## orthorhombic Al₂BaO₆Zr (space group No. 44)
MACE-MPA-0 (machine-learned potential) results
volume per atom: 11.3 Å3/atom

## B2 YZn
GGA-PBE results
volume per atom: 23.0 Å3/atom
experiment: volume 22.90 Å³/atom (diffraction)

## MgZnO2 (space group Pmn21), -3% uniaxial strain along [010]
GGA-PBE results
volume per atom: 12.2 Å3/atom

## Sn2FeNbO6 (space group P4/mmm), at 3 GPa
WC results
remark: doubtful
volume per atom: 12.1 Å3/atom

## orthorhombic NiPdSi₂ (space group No. 31), under biaxial strain of -2.4% in the (010) plane
GGA-PBEsol results
volume per atom: 13.0 Å3/atom

## monoclinic Ge₂N₈SiSn₃ (space group No. 6), under biaxial strain of +1.5% in the (100) plane
GGA-PBE results
volume per atom: 14.7 Å3/atom

## monoclinic Sc₂SeSn₂Te₄ (space group No. 8)
GGA-PBE results
volume per atom: 31.2 Å3/atom

## orthorhombic FeNbO₄ (space group No. 22)
GGA-PBE results
volume per atom: 12.6 Å3/atom
experiment: FeNbO4 (P2/c): volume 10.82 Å³/atom (diffraction)

## tetragonal C₂Co₆MgTi (space group No. 123)
MACE-MPA-0 (machine-learned potential) results
volume per atom: 10.6 Å3/atom

## tetragonal MgO₂Sn (space group No. 107)
SevenNet-0+D3(BJ) (machine-learned potential) results
volume per atom: 17.1 Å3/atom

## D022 HfAl3 (space group I4/mmm)
GGA-PBE results
volume per atom: 17.4 Å3/atom

## monoclinic GaInO₃ (space group No. 8), under uniaxial strain of +3% in the [010] direction
PET-OMAD-S (machine-learned potential) results
volume per atom: 12.2 Å3/atom
experiment: unstrained GaInO3 (P63/mmc): volume 11.42 Å³/atom (diffraction)

## ScCuSi (space group P-62m)
GGA-PBE results
volume per atom: 15.7 Å3/atom

## tetragonal Al₂C₂Ca₃Hf₃ (space group No. 115), under uniaxial strain of +1% in the [110] direction
MACE-MPA-0 (machine-learned potential) results
volume per atom: 20.4 Å3/atom

## monoclinic LaO₈ScTa₂ (space group No. 8), under biaxial strain of +1% in the (001) plane
MACE-MPA-0 (machine-learned potential) results
volume per atom: 14.1 Å3/atom

## In2Ga2P3F3 (space group R3)
PET-MAD-S 1.6 (machine-learned potential) results
volume per atom: 20.5 Å3/atom